DFT results

We ran HSE06 on Ba$_2$OI$_2$ [Cmmm, No. 65] and found that its calculated band gap is 3.67 eV. When lutetium iridium cobalt carbide (Lu$_2$IrCoC$_2$) [Pmmm, No. 47] is calculated with PBEsol (remark: doubtful), the formation energy is -0.46 eV/atom. We ran MACE-MPA-0 (machine-learned potential) on PtBaO2 [R-3m] (remark: doubtful: it relaxed to a cell whose proportions differ from the given one's by over 8%) and found that its volume is 24.1 Å³/atom. We ran r²SCAN on InAlAsSb [Pmm2, No. 25] and found that its calculated band gap is 0.47 eV. When InAl3O6 [R3] (+1% biaxial strain in the (0001) plane) is calculated with PBEsol, the strain normal to the (0001) plane is -0.621 %. When Mg$_2$GeSiO$_6$ [R3, No. 146] (+2% (0001) biaxial strain) is calculated with PBEsol, the mean in-plane stress, positive in tension is 9.273 GPa. We ran MACE-MPA-0 (machine-learned potential) on barium strontium niobium oxide (Ba$_2$SrNb$_3$O$_9$) [P-3m1, No. 164] and found that its volume is 14.1 Å³/atom. When Cu2CoAl [P-3m1] is calculated with PBE, the magnetic moment is 0.00 μB/atom. When Li$_2$RhAl intermetallic [F-43m, No. 216] is calculated with PBEsol, the elastic constant C44 is 59.04 GPa, the Drude plasma energy (mean over directions) is 6.499 eV, the resistivity times mean free path, ρλ (mean over directions) is 9.623 10⁻¹⁶ Ω m², the Poisson's ratio (Hill average) is 0.302, the longitudinal speed of sound in a polycrystal is 5.549 km/s and the transverse speed of sound in a polycrystal is 2.955 km/s. We ran HSE06@PBE on Mo$_2$SSe$_2$Te [P3m1, No. 156] (+1.5% biaxial strain parallel to (0001), zero out-of-plane strain) and found that its calculated smallest direct gap is 1.855 eV. We ran PBE on Pr4CoGa12 [Im-3m] and found that its volume is 20.1 Å³/atom. We ran LDA on MoSiC2 [P3m1] (+1.6% biaxial strain in the (10-10) plane) and found that its lattice constant c is 11.09 Å, its density is 5.418 g/cm³, its mean distance to the nearest neighbour is 1.909 Å, its shortest distance from C to its first shell of neighbours is 1.865 Å, its longest distance from C to its first shell of neighbours is 2.118 Å and its strain normal to the (10-10) plane is -1.351 %. When CaTiCo$_{10}$ intermetallic [P6/mmm, No. 191] (-4.5% (0001) biaxial strain) is calculated with PBEsol (remark: doubtful), the density of states within about 0.4 eV of the Fermi level is 1.358 states/eV per atom, the spin polarisation near the Fermi level is -59.15 % and the largest spin moment on one atom is 1.529 μB. When Ga$_3$NPAs [Imm2, No. 44] is calculated with PET-MAD-S 1.6 (machine-learned potential), the lowest optical phonon at the zone centre (negative if imaginary) is 81.72 cm⁻¹. We ran PBE0 on indium phosphide (InP) [P6$_3$mc, No. 186] (lattice fixed to that of InAs) and found that its calculated band gap is 1.48 eV. In the lab, InP (P63mc) shows a band gap of 1.42 eV (nanostructure, 300 K, photoluminescence). We ran PBEsol on Fe3Pb [Fm-3m] and found that its lowest optical phonon at the zone centre (negative if imaginary) is 151.0 cm⁻¹. We ran PBE on copper zinc oxide (CuZnO$_2$) [P3m1, No. 156] and found that its volume is 12.1 Å³/atom. We ran BLYP on tin strontium niobium oxide (Sn$_3$SrNb$_2$O$_9$) [P-3m1, No. 164] (remark: doubtful: it includes the strain energy of another functional's geometry) and found that its formation energy is -2.15 eV/atom. We ran LDA on scandium aluminum nitride (ScAlN$_2$) [C2/m, No. 12] (+3% (001) biaxial strain) and found that its calculated smallest direct gap is 1.391 eV. When FeCo7 [P-6m2] (+1.6% biaxial strain in the (0001) plane) is calculated with PBEsol, the density of states within about 0.2 eV of the Fermi level is 0.970 states/eV per atom, the spin polarisation near the Fermi level is -62.36 %, the largest spin moment on one atom is 2.370 μB and the mean in-plane stress, positive in tension is 7.663 GPa. When sodium calcium vanadium oxide (NaCaVO$_4$) [Cmcm, No. 63] is calculated with PBE+U, the magnetic moment is 0.00 μB/atom. We ran LDA on Zn$_3$CTe [Pmmm, No. 47] (8 GPa) and found that its density of states within about 0.2 eV of the Fermi level is 0.202 states/eV per atom. When Hf$_2$RuNi intermetallic [P4/mmm, No. 123] (+2% biaxial strain parallel to (001), zero out-of-plane strain) is calculated with PET-OMAD-S (machine-learned potential), the energy relative to the unstrained cell is 14.81 meV/atom and the mean in-plane stress, positive in tension is 7.059 GPa. We ran PBE on MgCdZn2O4 [P3m1] (-0.5% biaxial strain in the (0001) plane) and found that its strain normal to the (0001) plane is 0.424 %. We ran r²SCAN on rock-salt GeC [Fm-3m, No. 225] (-1.5% (001) biaxial strain) and found that its lowest optical phonon at the zone centre (negative if imaginary) is -173.9 cm⁻¹. We ran PBEsol on an ultrathin sheet of indium gallium sulfide (In$_3$GaS$_4$) (lattice fixed to that of In$_3$GaSe$_4$) and found that its mean distance to the nearest neighbour is 2.480 Å, its height between the outermost atoms is 4.967 Å and its mean distance from the S site to its 3 nearest neighbours is 2.512 Å. We ran PBEsol on NaMoSO [R3m] (remark: without LO-TO splitting) and found that its highest zone-center phonon is 510 cm-1. We ran PET-OMat-S+D3(BJ) (machine-learned potential) on hafnium platinum silicide (HfPtSi) [Pnma, No. 62] (+0.5% (001) biaxial strain) (remark: without LO-TO splitting) and found that its highest zone-center phonon is 394 cm-1. When magnesium zinc aluminum nitride (Mg$_6$Zn$_2$AlN) [P4/mmm, No. 123] is calculated with PBE (remark: doubtful), the density of states within about 0.2 eV of the Fermi level is 0.460 states/eV per atom. We ran LDA on Sn3Si3C2 [P3m1] and found that its calculated band gap is 0.00 eV. We ran PBE on lanthanum platinum aluminum silicide (La$_2$PtAlSi$_2$) [Imm2, No. 44] and found that its lattice constant a is 4.253 Å, its lattice constant b is 4.307 Å, its lattice constant c is 14.91 Å, its density is 6.762 g/cm³ and its mean distance to the nearest neighbour is 2.709 Å. We ran HSE06@PBE on an ultrathin sheet of ZrSSe (remark: doubtful) and found that its ionization potential is 6.29 eV.